A neutral vacancy on the Sn sublattice (V(Sn)) (next to 6 Ca and 3 Cd) in CaCdSn (space group P31m, trigonal) (27-atom cell) was studied in DFT (PBE), where its near-Fermi-level density of states (DOS, window half-width ≈ 0.4 eV) equals 0.236 states/eV per atom.
The (001) facet of barite-type ClKO₄ (7.3 Å film) was studied in HSE06@PBE, where its E_vac − E_VBM equals 8.89 eV.
Within DFT-LDA, a free-standing 2D crystal of beta-GaS (space group P6₃/mmc, hexagonal) (1 layer) is found to have an E_vac − E_VBM of 6.49 eV. As measured, GaS (P63/mmc) has an ionisation energy of 6.5 eV.
Within DFT (PBE), the (100) facet of AlB₂N₃ (space group I4̄m2, tetragonal) (8.2 Å film) is found to have an average nearest-neighbor distance of 1.594 angstrom, a geometric slab thickness excluding atomic radii of 7.006 angstrom and a shortest interatomic distance d_min of 1.495 angstrom.
Within HSE06@PBE, the (112̄0) facet of AlGaN₂ (space group P3m1, trigonal) (7.8 Å film) is found to have a calculated bandgap of 3.49 eV.
A free-standing 2D crystal of 3R-Se₂Ta (space group R3m, rhombohedral) (4 layers) was studied in PBE+D3(BJ), where its work function Φ equals 5.42 eV. In the lab, Se2Ta (P63/mmc) shows a work function of 5.5 eV (film, 4 layers, in-situ ultraviolet photoemission).
The (111) surface of diamond cubic Si (space group Fd-3m) (12.6 Å film, hydrogen-capped) was studied in HSE06@PBE, where its E_vac − E_VBM equals 5.10 eV.
A neutral vacancy on the Nb sublattice (V(Nb)) in Al₂NbRu₄Ti (space group P4/mmm, tetragonal) (32-atom cell) was studied in DFT (PBEsol), where its near-Fermi-level density of states (DOS, window half-width ≈ 0.4 eV) equals 0.729 states/eV per atom.
Within r2SCAN meta-GGA, Al₂CdS₄ (space group C2, monoclinic) (remark: doubtful) is found to have a hole effective mass (harmonic mean over directions) of 2.055 mₑ.
The (001) surface of rock-salt ZrN (space group Fm-3m) (11.5 Å film) was studied in DFT (PBE), where its average nearest-neighbor distance equals 2.250 angstrom, its geometric slab thickness excluding atomic radii equals 9.312 angstrom and its shortest interatomic distance d_min equals 2.185 angstrom.
CdCl₈Li₂Na₄ (space group I4/mmm, tetragonal) was studied in DFT (PBE) (remark: doubtful: the cell and its end members may not have kept one structure), where its enthalpy of mixing ΔH_mix from the Fm3̄m end members Na₆CdCl₈ and Li₆CdCl₈ equals 20.23 meV per atom.
A neutral vacancy on the O sublattice (V(O)) (site 3 of 3) in Mg₄O₅Zn (space group R3̄m, rhombohedral) (40-atom cell) was studied in PBEsol+D3(BJ), where its calculated width of the largest electronic gap close to EF equals 1.420 eV and its calculated HOMO-LUMO energy gap ΔEHL equals 1.004 eV.
STeW (space group P3̄m1, trigonal) was studied in PET-OMat-S (machine-learned potential) (remark: doubtful: it includes the strain energy of another functional's geometry), where its formation energy equals -0.38 eV per atom.
Ag substituting for Ni (next to 4 Ni and 8 Zn) in CuNi3Zn4 (space group I4/mmm) (under +1.6% of biaxial strain in the (001) plane, 16.7% Ag) was studied in WC, where its near-Fermi-level density of states (DOS, window half-width ≈ 0.4 eV) equals 0.410 states/eV per atom.
The (001) facet of MnP-type PdSi (12.2 Å film) was studied in DFT (PBEsol), where its specific surface energy equals 1.81 J/m2.
K₅NaO₈Sb₂ (space group P2, monoclinic) was studied in DFT (PBEsol), where its average distance from K to its 2 nearest neighbors equals 2.596 angstrom and its average distance from Na to its 2 nearest neighbors equals 2.235 angstrom.